C6H5F4NO3S (P21/c): calculated and measured properties

Volume: calculated: r2SCAN+rVV10 10.6 Å³/atom | measured: 11.78 Å³/atom (293 K, diffraction)